DFT results

Formula & Space group & Case & experiment & Functional & Remark & Result \\
\hline
Au5Sr & No. 191 & -1.5% uniaxial strain parallel to [0001] & - & WC & - & average DOS within approximately ±0.2 eV of the Fermi level 0.385 states/eV per atom \\
GeSi3C3Sn & No. 156 & +1% uniaxial strain parallel to [1-100] & - & PBE+D3(BJ) & - & average DOS within approximately ±0.2 eV of the Fermi level 0.143 states/eV per atom; energy relative to the unstrained structure 0.605 meV/atom; uniaxial normal stress (compression negative) 1.574 GPa \\
MnMo & No. 221 & - & - & GGA-PBE & - & average DOS within approximately ±0.2 eV of the Fermi level 1.500 states/eV per atom; mean carrier speed at the Fermi energy 3.311 10⁵ m/s; relative energy vs. the Cmmm polymorph 33.01 meV/atom \\
MoNbN2 & No. 187 & at 5 GPa & - & GGA-PBEsol & - & average DOS within approximately ±0.2 eV of the Fermi level 0.370 states/eV per atom \\
Sn4AuIn4Cu & No. 5 & +1.5% (001) biaxial strain, out-of-plane dimension fixed & - & SCAN & doubtful: the k-mesh, or the interpolation on it, may be too coarse & average DOS within approximately ±0.2 eV of the Fermi level 0.368 states/eV per atom \\
cubic perovskite CrBaO3 & No. 221 & - & - & DFT-LDA & not the ground state & average DOS within approximately ±0.2 eV of the Fermi level 0.734 states/eV per atom; spin polarization near EF 83.78 %; highest spin moment of any atom 1.697 Bohr magnetons \\
Pd3GaBiS2 & R-3m & - & - & DFT-LDA & - & average DOS within approximately ±0.2 eV of the Fermi level 0.421 states/eV per atom \\
Cu2PbNP & P4/mmm & - & - & GGA-PBE & - & average DOS within approximately ±0.2 eV of the Fermi level 0.656 states/eV per atom \\
Fe3VN & No. 123 & -1.5% (110) biaxial strain & - & GGA-PBE & doubtful & average DOS within approximately ±0.2 eV of the Fermi level 0.885 states/eV per atom; spin polarization near EF -32.75 %; highest spin moment of any atom 2.636 Bohr magnetons \\
Ge2Al2Te5 & P-3m1 & - & - & rev-vdW-DF2 & doubtful & average DOS within approximately ±0.2 eV of the Fermi level 0.116 states/eV per atom \\
CSi3 & P3m1 & +1% uniaxial strain along [0001] & - & TPSS & - & average DOS within approximately ±0.2 eV of the Fermi level 0.229 states/eV per atom; mean carrier speed at the Fermi energy 5.374 10⁵ m/s; energy relative to the unstrained structure 1.255 meV/atom; uniaxial normal stress (compression negative) 2.708 GPa \\
Al2In3AsSb4 & No. 160 & - & - & BLYP & doubtful & average DOS within approximately ±0.2 eV of the Fermi level 0.031 states/eV per atom \\
AuNiGe2 & No. 31 & - & - & GGA-PBEsol & - & average DOS within approximately ±0.2 eV of the Fermi level 0.492 states/eV per atom \\
Ni3PdGe4 & No. 6 & at 6 GPa & - & r²SCAN & - & average DOS within approximately ±0.2 eV of the Fermi level 0.300 states/eV per atom \\
Hf3Zr2N5 & R-3m & - & - & r²SCAN & - & average DOS within approximately ±0.2 eV of the Fermi level 0.320 states/eV per atom \\
CsCl-type AuMg & - & - & - & DFT-LDA & - & average DOS within approximately ±0.2 eV of the Fermi level 0.260 states/eV per atom; mean carrier speed at the Fermi energy 13.43 10⁵ m/s; direction-averaged ωp 9.068 eV; bulk resistivity × MFP, directional mean 8.569 10⁻¹⁶ Ω m² \\
Pt (platinum) & - & - & - & PBE+SOC & - & average DOS within approximately ±0.2 eV of the Fermi level 1.581 states/eV per atom; mean carrier speed at the Fermi energy 4.054 10⁵ m/s \\
V3ZrSi4 & No. 6 & constrained to the ZrTi3Si4 lattice & - & optB86b-vdW & - & average DOS within approximately ±0.2 eV of the Fermi level 0.889 states/eV per atom \\
ScBP2 & No. 164 & - & - & r²SCAN & - & average DOS within approximately ±0.2 eV of the Fermi level 0.239 states/eV per atom \\
LiSi2 & P-3m1 & - & - & PBE+SOC & - & average DOS within approximately ±0.2 eV of the Fermi level 0.391 states/eV per atom; mean carrier speed at the Fermi energy 5.552 10⁵ m/s \\
GaAlLa2S6 & No. 123 & - & - & GGA-PBEsol & doubtful & average DOS within approximately ±0.2 eV of the Fermi level 0.164 states/eV per atom \\
GeSiCSn & Pmm2 & at 4.5 GPa & - & revPBE & - & average DOS within approximately ±0.2 eV of the Fermi level 0.238 states/eV per atom; mean carrier speed at the Fermi energy 8.986 10⁵ m/s \\
Ni (nickel) & - & - & shear modulus 76 GPa (fcc), Young's modulus 200 GPa (fcc, 298 K), C11 246.5 GPa (fcc) & GGA-PBE & - & average DOS within approximately ±0.2 eV of the Fermi level 1.658 states/eV per atom; mean carrier speed at the Fermi energy 2.870 10⁵ m/s; spin polarization near EF -79.17 %; modulus of rigidity (Hill average) 97.98 GPa; polycrystalline Young's modulus (Hill) 252.9 GPa; second-order elastic constant C11 284.1 GPa \\
SnMn3 & No. 194 & non-spin-polarized & - & GGA-PBE & - & average DOS within approximately ±0.2 eV of the Fermi level 2.619 states/eV per atom; ΔE vs. FM start 275.5 meV per Mn atom \\
Hf4SSeTe6 & - & ultrathin sheet & - & r2SCAN+D3(BJ) & - & average DOS within approximately ±0.2 eV of the Fermi level 0.147 states/eV per atom \\
Nb2C & R-3m & - & - & DFT-LDA & - & average DOS within approximately ±0.2 eV of the Fermi level 0.721 states/eV per atom; mean carrier speed at the Fermi energy 3.733 10⁵ m/s \\
SnWTe4 & No. 187 & - & - & DFT-LDA & - & average DOS within approximately ±0.2 eV of the Fermi level 0.393 states/eV per atom \\
Pt2Ir2Mo3W & No. 25 & - & - & GGA-PBEsol & - & average DOS within approximately ±0.2 eV of the Fermi level 0.513 states/eV per atom \\
FeB & Pnma & - & ordered moment 1.1 μB (for Fe, 4 K, magnetisation) & GGA-PBE & - & average DOS within approximately ±0.2 eV of the Fermi level 0.750 states/eV per atom; spin polarization near EF -66.03 %; highest spin moment of any atom 1.276 Bohr magnetons \\
Co2Pd & No. 164 & - & - & GGA-PBEsol & - & average DOS within approximately ±0.2 eV of the Fermi level 0.889 states/eV per atom; mean carrier speed at the Fermi energy 3.671 10⁵ m/s; spin polarization near EF -60.76 %; highest spin moment of any atom 1.826 Bohr magnetons \\
Al3GaEu2 & No. 166 & -1.5% (0001) biaxial strain & - & GGA-PBE & doubtful & average DOS within approximately ±0.2 eV of the Fermi level 1.100 states/eV per atom; spin polarization near EF 62.68 % \\
InGaNAs & P3m1 & +2.4% biaxial strain in the (0001) plane & - & GGA-PBEsol & - & average DOS within approximately ±0.2 eV of the Fermi level 0.290 states/eV per atom; mean carrier speed at the Fermi energy 3.855 10⁵ m/s; average of the two in-plane principal stresses (tension taken as positive) 1.814 GPa \\